Calculated properties

LaHoTi2O5S2 (I4mm) | r²SCANh | average volume per atom: 15.3 Å³/atom
alpha-SnS | DFT (r2SCAN) | average volume per atom: 25.5 Å³/atom [observed: volume 24.19 Å³/atom (diffraction)]
IrSi2 (Cmce) | rev-vdW-DF2 | average volume per atom: 15.1 Å³/atom
Sn3TiLu4O14 (R-3m) | DFT (r2SCAN) | average volume per atom: 12.2 Å³/atom